Computed values

Sc2H2FBr3 (No. 156), [11-20], [0001] shear strain component = +2.25%
functional: M06-SX
calculated bandgap energy: 4.4 eV

MoNbAs3 (No. 12), (100) plane strained biaxially by -2.4%
functional: PBEsol+DMFT
calculated bandgap energy: 0.0 eV

Hf2Cu2GeSiSb2 (No. 115)
functional: WC
calculated bandgap energy: 0.0 eV

NaAgSe (No. 67)
functional: GGA-PBEsol
calculated bandgap energy: 1.8 eV

Rb2SiAsP (Ima2), on the lattice of K2SiAsP
functional: HSE
calculated bandgap energy: 1.9 eV

Ru9Ni (No. 187), (0001) plane strained biaxially by -2.4%
functional: vdW-DF3-opt1
calculated bandgap energy: 0.0 eV

BaCu2TiS4 (No. 23)
functional: evGW@r2SCAN
calculated bandgap energy: 2.4 eV

Pt3CuGe6 (No. 166), +1% [0001] uniaxial strain
functional: GGA-PBEsol
calculated bandgap energy: 0.0 eV

PdS2Br6 (No. 2), at p = 2 GPa
functional: HSE
calculated bandgap energy: 1.8 eV

HfZr2PdNi3Sb4 (No. 6), (001) plane strained biaxially by +0.8%
functional: GGA-PBEsol
calculated bandgap energy: 0.0 eV

Si2H8NO2P (P21/c)
functional: HISS
calculated bandgap energy: 4.9 eV

MgTiCl6 (R-3)
functional: evGW0@r2SCAN
calculated bandgap energy: 4.7 eV

SrAu5 (P6/mmm)
functional: GGA-PBEsol
calculated bandgap energy: 0.0 eV

Zr2FeSi2 (No. 12), uniaxial [001] strain of -1.5%, laterally clamped
functional: r²SCAN
calculated bandgap energy: 0.0 eV

SnPt3Te8 (No. 164), (0001) plane strained biaxially by +1%
functional: HSE06+D3(BJ)
calculated bandgap energy: 0.0 eV

K4Li2AlGaP4 (No. 23), (001) plane strained biaxially by +1.5%
functional: Hartree-Fock
calculated bandgap energy: 8.0 eV

Fe2Rh8Zn2SnPb3 (No. 139)
functional: HSE12s
calculated bandgap energy: 0.0 eV

Cu2ZnGeS4 (No. 40)
functional: HSE
calculated bandgap energy: 1.7 eV
observed: Cu2ZnGeS4 (Pmn21): band gap = 2.07 eV (10 K, polarized absorption)

Ta3W2CN4 (P3m1), on the lattice of Ta3Zr2CN4
functional: r2SCAN+SOC
calculated bandgap energy: 0.0 eV

PbFCl-type LaSF
functional: mBJ
calculated bandgap energy: 2.4 eV
observed: band gap = 2.71 eV (powder, diffuse reflectance)

A15 V3Au (Pm-3n), -1% uniaxial strain along [110]
functional: HSE
calculated bandgap energy: 0.0 eV
observed: unstrained V3Au (A15, Pm-3n): band gap = 0 eV (a metal, no gap)

RbCuMnTe2 (I-4m2)
functional: HSE12s
calculated bandgap energy: 2.0 eV

Ba3Au2Zn2P4 (No. 164), at p = 6 GPa
functional: HSE
calculated bandgap energy: 0.0 eV

CsHP2MoO9 (P21/c)
functional: WC
calculated bandgap energy: 3.2 eV

demicheleite-(I) (BiSI)
functional: PBE0@PBE
calculated bandgap energy: 3.2 eV
observed: band gap = 1.63 eV (band-edge photoluminescence peak at room temperature)

PbCd2STe2 (No. 44)
functional: mBEEF
calculated bandgap energy: 1.4 eV

NaMg2InSe4 (No. 40)
functional: GGA-PBEsol
calculated bandgap energy: 1.0 eV

TaPtS2Se2 (No. 10), at p = 8 GPa
functional: HSE06+D3(BJ)
calculated bandgap energy: 0.0 eV

Mn3Al2B2 (No. 65), spin polarisation off
functional: HISS
calculated bandgap energy: 0.0 eV

NaMnAsO4 (I-4), spins 120° spiral
functional: HSE
calculated bandgap energy: 3.5 eV

InAlO3 (No. 161)
functional: DD-r2SCANH
calculated bandgap energy: 5.4 eV

Pt7Co (Fm-3m)
functional: LDA
calculated bandgap energy: 0.0 eV